Calculated properties

crystal; symmetry; case; experiment; theory; volume [Å³/atom]
monoclinic ordered Cd2P3I0.5Cl0.5; C2; -; -; PBE; 24.1
TaVS5; P21/m; -; -; r²SCAN; 27.3
sinoite (Si2N2O); -; (010) biaxial strain, ε = +1.2%; unstrained Si2N2O (Cmc21): volume 11.70 Å³/atom (diffraction); PBE; 12.3
tetragonal RuAl2; P4/mmm; -; -; MACE-MPA-0 (machine-learned potential); 16.8